Calculated properties

Formula & Space group & System & experiment & Method & Cell volume per atom [Å^3/atom] \\
\hline
dolomite-type SrB2SnO6 & - & - & volume 11.82 Å³/atom (diffraction) & PBE & 12.3 \\
LaIr2 & Fd-3m & -1.2% uniaxial strain along [110] & unstrained LaIr2 (Fd-3m): volume 18.92 Å³/atom (diffraction) & SevenNet-l3i5 (machine-learned potential) & 19.3 \\
Al2B4N5P & P3m1, trigonal & - & - & PBE+D3(BJ) & 10.3 \\
Sn3HfO8 & I-42m, tetragonal & external pressure of 10 GPa & - & r2SCAN & 10.8 \\
BiSe2 & C2/m & - & - & PBE+D3(BJ) & 26.7 \\
NaCl-type AgF & - & - & volume 14.89 Å³/atom (diffraction) & PBEsol & 14.6 \\
Cd3ZnS4 & P-43m & at 4.5 GPa & - & Stillinger-Weber (force field) & 22.1 \\
Hg2Pd2Y3Li & R-3m, rhombohedral & - & - & PBE & 24.8 \\